Calculations on BST50 [No. 123] with PBEsol yield a length of lattice vector a of 3.930 Å, a lattice parameter c of 7.856 Å, a mass density of 5.701 g/cm³ and an avg. NN distance rNN of 2.115 Å.
Calculations on WRuN [No. 129] with PET-OMat-S (machine-learned potential) yield a mean atomic volume of 11.6 Å^3/atom.
Calculations on ilmenite magnesium metastannate with rev-vdW-DF2 (remark: doubtful: it includes the strain energy of another functional's geometry) yield a formation enthalpy of -2.33 eV/atom.
Calculations on rock-salt scandium nitride with PBEsol yield a length of lattice vector a of 4.473 Å, a mass density of 4.377 g/cm³ and an avg. NN distance rNN of 2.236 Å. In experiments on ScN (Fm-3m), a = 4.509 Å (diffraction) and the density is 4.298 g/cm³ (X-ray).
With r2SCAN, we obtain for CuZnV2O7 [No. 5] a maximum local spin moment of 0.660 Bohr magnetons.
Calculations on InGa3Al2N6 [R3] with HSE06@PBE yield a calculated E_gap of 3.23 eV.
With EAM (force field), we obtain for L10 NiFe (remark: without LO-TO splitting) a top zone-centre optical mode of 297 1/cm.
Calculations on GeTiO4 [No. 173] (at the lattice parameters of GeSiO4) with PBE (remark: doubtful) yield a me* of 5.39 mₑ.
Calculations on Cd3SSeTe [No. 156] with Stillinger-Weber (force field) yield an elastic stiffness c44 of 26.46 GPa, a Poisson's ratio (Hill) of 0.268, a longitudinal wave velocity of the polycrystalline aggregate of 3.946 km/s, a vt (polycrystal) of 2.222 km/s and a θD from elastic constants of 240.6 K.
With r2SCAN, we obtain for CsNbWO6 [No. 74] (biaxial ε∥ = +4.5%, (100) plane) a me* of 0.83 mₑ.
With PBEsol, we obtain for Fe3Pt4Ni5 [No. 38] (biaxial ε∥ = +3%, (010) plane) a length of lattice vector a of 3.777 Å, a unit-cell parameter b of 15.24 Å, a lattice parameter c of 5.355 Å, a mass density of 13.37 g/cm³, an avg. NN distance rNN of 2.517 Å and a shortest center-to-vertex distance in the Ni coordination polyhedron of 2.475 Å.
Calculations on CaZnSi2O6 clinopyroxene with SevenNet-l3i5 (machine-learned potential) yield a formation enthalpy of -2.61 eV/atom.
Calculations on cobalt chloride [No. 164] with rVV10 yield a calculated E_gap of 0.50 eV. As measured, CoCl2 (R-3m) has an optical gap of 3.35 eV (single crystal, charge-transfer absorption edge).
With Stillinger-Weber (force field), we obtain for 4H-zinc sulfide (P63mc before relaxation) a G_Hill of 22.28 GPa, a Young's modulus (Voigt–Reuss–Hill average) of 61.14 GPa and a total energy with respect to the R3m structure of 0.00 meV per atom. Experimentally, ZnS (phase not stated) has a Young's modulus of 74.5 GPa. Experimentally, ZnS (sphalerite, F-43m) has a shear modulus of 32.3 GPa (isotropic polycrystalline average).
Calculations on NaPd3 [No. 139] (+3% biaxial (001) strain at constant perpendicular cell length) with PBE yield a calculated E_gap of 0.00 eV.
Calculations on CrCdTe2 [No. 160] with BLYP yield a DOS near EF (about ±0.2 eV) of 0.571 states/eV per atom, a ⟨vF⟩ of 3.076 10⁵ m/s, a spin polarisation of the electronic states near the Fermi level of 100 % and a maximum local spin moment of 4.127 Bohr magnetons.
Calculations on InGaAlN3 [No. 36] with PBE (remark: doubtful) yield a hole effective mass (harmonic mean over directions) of 0.541 mₑ.
Calculations on TaHf4C2N3 [No. 166] (biaxial ε∥ = +0.8%, (0001) plane) with PBEsol yield a length of lattice vector a of 3.213 Å, a lattice parameter c of 38.69 Å, a mass density of 13.84 g/cm³, an avg. NN distance rNN of 2.249 Å, a shortest center-to-vertex distance in the N coordination polyhedron of 2.247 Å and a longest N bond length in the first coordination shell of 2.300 Å.
With PBEsol, we obtain for L12 AuCu3 [No. 221] (+3% uniaxial strain parallel to [001]) a lowest zone-center optical phonon frequency (negative if imaginary) of 114.2 1/cm.
With GFN1-xTB (tight binding), we obtain for Mo2SSe3 [No. 187] (biaxial ε∥ = +0.75%, (0001) plane) (remark: doubtful: it relaxed to a cell whose proportions differ from the given one's by over 8%) a mean atomic volume of 19.9 Å^3/atom.
With PET-OMat-S (machine-learned potential), we obtain for LuFe4P12 [Im-3] a longitudinal wave velocity of the polycrystalline aggregate of 7.495 km/s, a vt (polycrystal) of 4.617 km/s and a θD from elastic constants of 632.8 K.
With vdW-DF-cx, we obtain for rubidium tetrachlorocuprate [No. 64] (biaxial ε∥ = -1%, (001) plane) a maximum local spin moment of 0.454 Bohr magnetons.
Calculations on ε-Ag3Sn [Pmmn] (+1.5% biaxial strain in the (010) plane) with PBEsol yield a mean atomic volume of 18.5 Å^3/atom. Experiment gives unstrained Ag3Sn (Pmmn) a volume of 18.49 Å³/atom (diffraction).
With LDA, we obtain for SnMgTe2 [No. 166] (at p = 3 GPa) a DOS near EF (about ±0.2 eV) of 0.083 states/eV per atom.
Calculations on zirconium monobromide [No. 166] with PBE+D3(BJ) yield a length of lattice vector a of 3.487 Å, a lattice parameter c of 27.99 Å, a mass density of 5.784 g/cm³, an avg. NN distance rNN of 2.762 Å, a shortest center-to-vertex distance in the Zr coordination polyhedron of 2.762 Å and a longest Zr bond length in the first coordination shell of 3.083 Å. As measured, it has a = 3.503, c = 28.071 Å (diffraction).
Calculations on GaAl4P5 [No. 44] (at p = 0.5 GPa) with HSE06@PBE yield a calculated E_gap of 2.27 eV.
With PET-OMAD-S (machine-learned potential), we obtain for CaGaN [No. 129] (biaxial ε∥ = +1.6%, (001) plane) a mean atomic volume of 15.9 Å^3/atom. When unstrained CaGaN (P4/nmm) is measured, the volume is 16.05 Å³/atom (diffraction).
With r2SCAN, we obtain for Li2CdCoF7 [No. 46] a maximum local spin moment of 3.240 Bohr magnetons.
With MACE-MPA-0 (machine-learned potential), we obtain for Li2PbO2 [No. 19] a lowest zone-center optical phonon frequency (negative if imaginary) of 36.62 1/cm.
With HSE06@PBE, we obtain for AgLiTa2O6 [No. 65] a calculated minimum direct energy gap of 3.521 eV.
With PBE+D3(BJ), we obtain for InVSe4 [Pmn21] (+1.6% biaxial strain in the (001) plane) a mean atomic volume of 22.4 Å^3/atom.
With r2SCAN, we obtain for Zn3SeTe2 [No. 156] (biaxial ε∥ = -1%, (0001) plane) a lattice strain Δd/d0 of the (0001) planes of 0.516 %.